{"formula": "Ti3BiTe", "sg": "P21/m", "xc": "DFT (r2SCAN)", "fractional change in magnetic moment per fractional change in volume": 2.81, "bulk modulus (K) [GPa]": 54.1}
{"formula": "SrIrO3", "sg": "C2/c", "xc": "DFT (r2SCAN)", "fractional change in magnetic moment per fractional change in volume": 0.21, "bulk modulus (K) [GPa]": 188, "measured": "SrIrO3 (Pnma): bulk modulus 187.1 GPa"}
{"formula": "tetragonal HfMnRh2", "sg": "P4/mmm", "xc": "DFT (r2SCAN)", "fractional change in magnetic moment per fractional change in volume": 0.37, "bulk modulus (K) [GPa]": 188}
{"formula": "AuCr2Se4", "sg": "Fd-3m", "xc": "DFT (r2SCAN)", "fractional change in magnetic moment per fractional change in volume": 0.63, "bulk modulus (K) [GPa]": 79.7}
{"formula": "Fe3Sn7", "sg": "Im-3m", "xc": "DFT (r2SCAN)", "fractional change in magnetic moment per fractional change in volume": 1.42, "bulk modulus (K) [GPa]": 59.5}
{"formula": "MnNi2Al5", "sg": "I4/mmm", "xc": "DFT (r2SCAN)", "fractional change in magnetic moment per fractional change in volume": 1.62, "bulk modulus (K) [GPa]": 127}
{"formula": "monoclinic Mn4CoNi3Ge4", "sg": "Pm", "xc": "DFT (r2SCAN)", "fractional change in magnetic moment per fractional change in volume": 0.99, "bulk modulus (K) [GPa]": 115}
{"formula": "cubic NiPt(CN)6", "sg": "Fm-3m", "xc": "DFT (r2SCAN)", "fractional change in magnetic moment per fractional change in volume": -0.31, "bulk modulus (K) [GPa]": 62.7}
{"formula": "hexagonal Hf6MnSn2", "sg": "P-62m", "xc": "DFT (r2SCAN)", "fractional change in magnetic moment per fractional change in volume": 2.33, "bulk modulus (K) [GPa]": 105}
{"formula": "hexagonal ZrMn6GaGe5", "sg": "P-6m2", "xc": "DFT (r2SCAN)", "fractional change in magnetic moment per fractional change in volume": 1.06, "bulk modulus (K) [GPa]": 138}
{"formula": "monoclinic Y6C2N", "sg": "C2/m", "xc": "r²SCAN+rVV10", "fractional change in magnetic moment per fractional change in volume": 1.74, "bulk modulus (K) [GPa]": 70.0}
{"formula": "rhombohedral V7W", "sg": "R-3m", "xc": "DFT (r2SCAN)", "fractional change in magnetic moment per fractional change in volume": 11.2, "bulk modulus (K) [GPa]": 176}